Computed values

* rhombohedral MgSnSe3 (R-3): r2SCAN volume 24.6 Å³/atom
* orthorhombic Hg3STe2 (Cmc2_1): HISS calculated smallest direct gap 0.409 eV
* hexagonal Zr2Se (P6_3/mmc), +1.5% biaxial strain in the (11-20) plane, other dimensions held: PBEsol (remark: without LO-TO splitting) top optical phonon 230 cm-1
* orthorhombic Ca4SeTe3 (Cmmm): PBEsol transverse speed of sound in a polycrystal 2.503 km/s, elastic Debye temperature 266.6 K
* Ba2CdWO6 (I4/m), at 6 GPa: r2SCAN (remark: without LO-TO splitting) top optical phonon 866 cm-1; vs observed: Ba2CdWO6 (Fm-3m) at ambient pressure: highest zone-centre phonon 845 cm⁻¹ (powder, Raman)
* tetragonal Hf4SiP (I422): PBEsol lowest optical phonon at the zone centre (negative if imaginary) 116.8 cm⁻¹, resistivity from phonons at 300 K (in the basal plane) 43.17 μΩ cm, resistivity from phonons at 300 K (along c) 8.773 μΩ cm, electron-phonon coupling constant λ 0.198, electrons' mean free path at 300 K 11.67 nm
* Y4RuAg3 (P4/mmm): r²SCAN-L density of states within about 0.2 eV of the Fermi level 0.751 states/eV per atom
* trigonal Ca3FeNb2O9 (P-3m1): r2SCAN (remark: without LO-TO splitting) top optical phonon 826 cm-1
* rhombohedral BaPtAl2 (R3m): BEEF-vdW volume 25.8 Å³/atom
* tetragonal MgTaSb (P4/nmm): PET-OMAD-S (machine-learned potential) volume 20.7 Å³/atom
* WTaC2 (Pmm2): r²SCAN+SOC density of states within about 0.2 eV of the Fermi level 0.591 states/eV per atom, mean Fermi velocity 3.656 10⁵ m/s
* hexagonal CuS (P6_3mc), -1.2% biaxial strain in the (0001) plane: PBEsol lowest optical phonon at the zone centre (negative if imaginary) 26.25 cm⁻¹
* Li2MgGeSe3S (P1): r2SCAN static permittivity 7.2
* tetragonal In2Sc2Zr (I4/mmm): SevenNet-l3i5 (machine-learned potential) energy of formation -0.17 eV/atom
* rock-salt LaP: PET-OMAD-S (machine-learned potential) volume 26.9 Å³/atom; vs observed: volume 27.18 Å³/atom (diffraction)
* tetragonal Cd2MgSTe2 (I-4m2): PBEsol (remark: doubtful) mean electronic relative permittivity 6.908, mean lattice thermal conductivity at 300 K 4.394 W/(m K), lattice thermal conductivity across the c axis at 300 K 4.989 W/(m K), mean lattice thermal conductivity at 300 K with a single isotope of each element 4.479 W/(m K), long-wavelength refractive index (mean over directions) 2.628
* tetragonal InAlB2N4 (I-42m): PET-OMAD-S (machine-learned potential) lowest optical phonon at the zone centre (negative if imaginary) 247.8 cm⁻¹
* antiperovskite Mn3ZnN (Pm-3m): r2SCAN spin polarisation near the Fermi level -53.85 %, highest zone-centre vibration of the computed cell 651.0 cm⁻¹
* Ba4Mg (I4/m): r2SCAN density of states within about 0.2 eV of the Fermi level 1.401 states/eV per atom
* Ba2Ag6SnPb (Amm2): optPBE-vdW (remark: doubtful: the cell and its end members may not have kept one structure) energy of mixing from BaAg3Sn and BaAg3Pb in the I4mm structure -0.638 meV/atom
* orthorhombic ZrInSb2 (Amm2): SCAN density of states within about 0.2 eV of the Fermi level 0.302 states/eV per atom, mean Fermi velocity 7.276 10⁵ m/s
* monoclinic YLuTa2O8 (C2): PBEsol bulk modulus 168 GPa
* trigonal Ba2SrS3 (P-3m1): evGW0@r²SCAN calculated band gap 4.04 eV
* rhombohedral Se4O9 (R-3): OFR2 calculated band gap 1.66 eV